First-principles data

Formula & Symmetry & System & expt. & Method & Remark & Result \\
\hline
LaAsTe & Pnma, No. 62 & neutral As on the Te site (AsTe), 24-atom simulation cell, with respect to the elemental phases & - & PBEsol & - & defect formation enthalpy ΔHf 1.32 eV \\
Ag2NiSn & P4/nmm, No. 129 & (100) facet, film thickness 8.3 Å & - & PBE & - & calculated E_gap 0.00 eV \\
Janus PtSSe & P3m1 & sheet, 5 layers & - & PBE+D3(BJ) & doubtful & work function φ 5.63 eV \\
SnGeSb2Te5 & Cm, No. 8 & Te-site Cl (ClTe) (site 2 of 5), 1/20 substitution & - & PBEsol & doubtful: it includes the strain energy of another functional's geometry & substitution energy -1.01 eV \\
Nb & Im-3m, No. 229 & (111) facet, film thickness 5.7 Å & Nb (Im-3m): mean surface energy 2.1 J/m² (high temperature, printed temperature unit doubtful) & PET-MAD-S 1.6 (machine-learned potential) & - & surface energy γ 2.66 J/m2 \\
ordered Mg0.75Cd0.25O & Pm-3m, No. 221 & - & - & PBE & doubtful: it includes the strain energy of another functional's geometry & energy of mixing ΔE_mix (reference states: MgO and CdO, both in space group Fm-3m) 127.2 meV atom⁻¹ \\
YSc2N3 & C2/m, No. 12 & Sc-site Ti (TiSc) (site 1 of 3), 1/8 substitution & - & revPBE & doubtful: it includes the strain energy of another functional's geometry & substitution energy 0.48 eV \\
ordered HgS0.5Te0.5 & P3m1, No. 156 & - & - & Stillinger-Weber (force field) & - & volume 29.0 Å3/atom \\
CoFe & P-6m2, No. 187 & - & CoFe (Pm-3m): saturation moment per atom 2.5 μB (0 K) & PBEsol & not the ground state & magnetic moment 2.07 μ_B/atom \\
body-centered cubic K & - & (111) facet, film thickness 12.2 Å & - & RPBE & - & average DOS within approximately ±0.2 eV of the Fermi level 0.768 states/eV per atom \\
ordered PtGe0.5Si0.5 & Pmc21, No. 26 & Ge-site Sb (SbGe), 1/8 substitution & - & PBEsol & - & average DOS within approximately ±0.4 eV of the Fermi level 0.272 states/eV per atom \\
SrZnNF & P4/nmm & La substituting for Sr, 12.5% La & - & PBEsol & - & a-axis lattice constant 3.657 Å; lattice parameter c 8.423 Å; relative change in volume per atom 0.478 % \\
ordered Na0.5Li0.5TaO3 & R3, No. 146 & - & - & HSE06@PBE & - & calculated E_gap 5.17 eV \\
AgAlCl4 & C2/m & sheet, 2 layers & - & LDA & - & EA 3.81 eV \\
RuNi & - & (100)-oriented slab, ~8 Å thick ({111} of the parent cubic lattice), outermost Ni replaced by Co & - & PBEsol & doubtful & work function φ 5.16 eV \\
GaAlO3 & R32, No. 155 & Al-site Hg (HgAl), 1/8 substitution & GaAlO3 (alloy, R-3c): band gap 6.45 eV (film, XPS energy-loss onset) & r2SCAN & - & calculated largest eigenvalue gap in the neighborhood of the Fermi level 3.326 eV; calculated energy separation between the highest filled and lowest empty states 0.000 eV \\
ordered Ga0.625Al0.375N & P3m1, No. 156 & Ga-site Hg (HgGa) (site 2 of 5), 1/15 substitution & - & LDA & - & calculated largest eigenvalue gap in the neighborhood of the Fermi level 1.615 eV; calculated energy separation between the highest filled and lowest empty states 0.000 eV \\
ordered Mg0.5Cd0.5Te & P-4m2, No. 115 & Te-site Sb (SbTe), 1/16 substitution & - & SevenNet-0 (machine-learned potential) & - & substitution energy 0.98 eV \\
sulvanite-type Cu3NbS4 & P-43m, No. 215 & - & volume 20.80 Å³/atom (294 K, diffraction) & PBEsol & - & volume 20.0 Å3/atom \\
tiemannite (HgSe) & - & (110) facet, film thickness 20.0 Å & - & PBE & - & average distance from each atom to its closest neighbor 2.674 Å; distance between the top and bottom atomic planes of the slab 18.13 Å; minimum nearest-neighbour distance 2.639 Å \\
orthorhombic Ag2SO4 & Fddd, No. 70 & (010) facet, film thickness 11.3 Å & - & HSE06@PBE & - & EA 4.53 eV \\
NbMoTe4 & P-6m2, No. 187 & neutral Te self-interstitial (Te_i), supercell size: 24 atoms & - & rVV10 & - & average DOS within approximately ±0.4 eV of the Fermi level 0.354 states/eV per atom \\
IrCuAl3 & P3m1, No. 156 & - & - & SevenNet-l3i5 (machine-learned potential) & - & bulk modulus B 143 GPa \\
CuAu-ordered GaSb0.5As0.5 & - & - & - & PBE+D3 & - & calculated energy separation between the highest filled and lowest empty states 0.000 eV \\
ordered Cd0.5Hg0.5Te & P-4m2, No. 115 & - & - & HSE06 & - & calculated E_gap 0.58 eV \\
PbMg2Br6 & Cm, No. 8 & - & - & PBE+D3(BJ) & - & volume 29.0 Å3/atom \\
C54 TiSi2 & - & (001) facet, film thickness 4.3 Å & bulk TiSi2 (face-centred orthorhombic, Fddd): band gap 0 eV (a metal, no gap) & PBE & - & calculated E_gap 0.00 eV \\
Si3CGe2 & I-4m2, No. 119 & (100) facet, film thickness 7.2 Å & - & LDA & doubtful: it includes the strain energy of another functional's geometry & surface energy γ 1.20 J/m2 \\
BP & Imm2, No. 44 & neutral Li interstitial (Li_i), in-plane strain: -1.2% biaxial, plane: (110), cell size: 32 atoms, μ_B at the B-rich limit & - & PW91 & doubtful: it includes the strain energy of another functional's geometry & defect formation enthalpy ΔHf 2.27 eV \\
L21 Co2FeSi & - & (110) facet, film thickness 7.8 Å & - & WC & doubtful: it includes the strain energy of another functional's geometry & surface energy γ 2.17 J/m2 \\
Ga3PAs2 & Imm2, No. 44 & (100) facet, film thickness 5.9 Å & - & HSE06@PBE & - & calculated E_gap 0.84 eV \\
FePdNi2 & P4/mmm & neutral Ni-on-Pd antisite, 32-atom cell & - & r2SCAN & - & average outward relaxation of the first-neighbor shell around the defect -0.048 Å; largest displacement of a host atom 0.053 Å \\